DFT results

MgSc2S4 (Fd-3m), started as Fd-3m; DFT-HSE06; theoretical Eg: 2.6 eV [measured: band gap = 3.0 eV (powder, 300 K, optical)]
ZrSnGeSi3N8 (R3m), +1.2% uniaxial strain along [0001]; DFT-PBEsol; average volume per atom: 10 Å³/atom
TiCrN2 (R-3m); PET-OMat-S (machine-learned potential); ΔE relative to the P-3m1 configuration: -2.447 meV/atom
Ga3AlN3Sb (P3m1); DFT-PBE; electronic DOS in a window of about ±0.2 eV centered on the Fermi energy: 0.153 states/eV per atom
CoNiCu2 (Pmm2), +2% uniaxial strain along [100]; DFT-PBEsol; net magnetic moment μ: 0.5 μB per atom
Ga4AlPAs4 (R3m), +2% biaxial strain in the (0001) plane; GFN1-xTB (tight binding); E_strain: 6.918 meV/atom; mean biaxial stress (tension positive): 2.332 GPa
GeSc4Te7 (P-3m1), -0.8% biaxial strain in the (0001) plane; rev-vdW-DF2; average electron effective mass: 0.56 m_0
CoGa2O4 (Fd-3m); DFT-PBEsol (remark: doubtful); maximum local spin moment: 2.505 μB